Within r2SCAN+D3(BJ), C12H16CdN2O8 (space group C2/m) (at 1.5 GPa) is found to have a theoretical min. direct gap of 3.776 eV.

orthorhombic BaCaAg$_{4}$Ge$_{2}$S$_{8}$ (space group #16) was studied in rev-vdW-DF2, where its theoretical min. direct gap equals 0.344 eV.

Measurements on SiO2 (P42/mnm) find an optical gap of 8.75 eV (single crystal, 290 K, optical absorption threshold). Measurements on SiO2 (amorphous) find a Young's modulus of 73 GPa (bulk), a Poisson's ratio of 0.17 (glass) and a transverse speed of sound of 3.76 km/s. Measurements on SiO2 (amorphous, fused silica) find a shear modulus of 31.2 GPa (listed as c44 of the isotropic solid). Measurements on SiO2 (α-quartz, P3121) find a longitudinal speed of sound of 6.05 km/s (298 K). seifertite (SiO$_{2}$) was studied in hybrid DFT (HSE06), where its theoretical min. direct gap equals 7.984 eV, its G$_{VRH}$ equals 238.8 GPa, its aggregate Young's modulus Y (VRH) equals 578.2 GPa, its Hill-averaged Poisson ratio equals 0.211, its polycrystalline longitudinal elastic wave velocity v$_{l}$ equals 12.21 km/s and its polycrystalline transverse sound velocity equals 7.390 km/s.

Within HSE06+D3, monoclinic As$_{2}$SeOBr$_{2}$ (space group #6) is found to have a theoretical min. direct gap of 2.137 eV.

monoclinic RuO$_{4}$ (space group #15) (uniaxially strained by +1.5% along [100]) was studied in rev-vdW-DF2, where its theoretical min. direct gap equals 2.399 eV.

Within DFT-PBEsol, tetragonal Ba$_{2}$SrHf$_{3}$O$_{9}$ (space group #123) (at p = 3 GPa) is found to have a theoretical min. direct gap of 3.918 eV.

Within DD-r2SCANH, Li3MoO3Br3 (space group R3) is found to have a theoretical min. direct gap of 4.293 eV.

In experiments on N2 (Pa-3), the optical gap is 8.5 eV (film, 6 K, VUV absorption). Within rev-vdW-DF2, monoclinic N (space group #12) (at p = 1.5 GPa) is found to have a theoretical min. direct gap of 7.020 eV.

Experimentally, GaP0.5As0.5 (alloy, F-43m) has a smallest direct gap of 2.04 eV (polycrystal, 1e+17 carriers per cm³, 300 K, electroreflectance). CuPt-ordered Ga$_{2}$PAs (at p = 1 GPa) was studied in GW (G0W0 from PBE), where its theoretical min. direct gap equals 1.893 eV.

tetragonal Sr$_{2}$ScNbO$_{6}$ (space group #87) was studied in evGW0@r2SCAN, where its theoretical min. direct gap equals 5.097 eV.

When ScN (rock-salt, Fm-3m) is measured, the smallest direct gap is 2.1 eV. tetragonal ScN (space group #136) was studied in mTASK, where its theoretical min. direct gap equals 3.671 eV.

Within GW (G0W0 from r2SCAN), monoclinic In$_{3}$GaPAs$_{3}$ (space group #8) (ε$_{biax}$ = -2% in the (001) plane) is found to have a theoretical min. direct gap of 0.675 eV.

Within evGW@r2SCAN, CBrN (space group Pmmn) is found to have a theoretical min. direct gap of 9.759 eV.

Within sX-LDA, monoclinic CsKLaBiS$_{4}$ (space group #10) (at the lattice parameters of CsKLaBiSe$_{4}$) is found to have a theoretical min. direct gap of 2.257 eV.

triclinic Ba$_{2}$Cu$_{2}$Cd$_{2}$Te$_{5}$ (space group #1) (at p = 0.5 GPa) was studied in r2SCAN+rVV10+SOC, where its theoretical min. direct gap equals 1.143 eV.

triclinic C$_{6}$H$_{6}$N$_{2}$O$_{2}$Te (space group #2) (at p = 1 GPa) was studied in HSE06+D3(BJ), where its theoretical min. direct gap equals 2.974 eV and its harmonic average of the effective mass of holes over crystal directions equals 1.871 m0.

Within hybrid DFT (HSE06), tetragonal Sr$_{3}$Sc$_{2}$O$_{5}$Te (space group #123) is found to have a theoretical min. direct gap of 3.363 eV, a G$_{VRH}$ of 48.79 GPa, an aggregate Young's modulus Y (VRH) of 123.6 GPa, an elastic stiffness coefficient c$_{11}$ of 175.1 GPa, an elastic stiffness coefficient c$_{12}$ of 96.39 GPa and an elastic stiffness coefficient c$_{13}$ of 45.37 GPa.

Experimentally, Sc2O3 (Ia-3) has a band gap of 6.3 eV. orthorhombic Sc$_{2}$O$_{3}$ (space group #61) was studied in DD-RSH-CAM, where its theoretical min. direct gap equals 7.391 eV.

rhombohedral In$_{5}$Al$_{3}$P$_{4}$Sb$_{4}$ (space group #160) was studied in HSEsol, where its theoretical min. direct gap equals 0.241 eV.

Within DD-PBE0, monoclinic GeClBr (space group #12) is found to have a theoretical min. direct gap of 3.843 eV.

GeH3Cl (space group Cmc21) (at 2 GPa) was studied in r2SCAN+D3(BJ), where its theoretical min. direct gap equals 5.198 eV.

monoclinic Cd$_{2}$Hg$_{2}$ZnSe$_{3}$S$_{2}$ (space group #8) (ε$_{biax}$ = +1% in the (100) plane) was studied in hybrid DFT (HSE06), where its theoretical min. direct gap equals 0.998 eV, its ΔE vs. the undeformed cell equals 1.217 meV/atom and its average in-plane normal stress (+ tensile, − compressive) equals 0.819 GPa.

BaAgBiS3 (space group P21/m) was studied in hybrid DFT (HSE06), where its theoretical min. direct gap equals 1.976 eV.

triclinic PbH$_{3}$F$_{2}$NOS (space group #2) (at p = 0.5 GPa) was studied in HISS+SOC, where its theoretical min. direct gap equals 6.343 eV.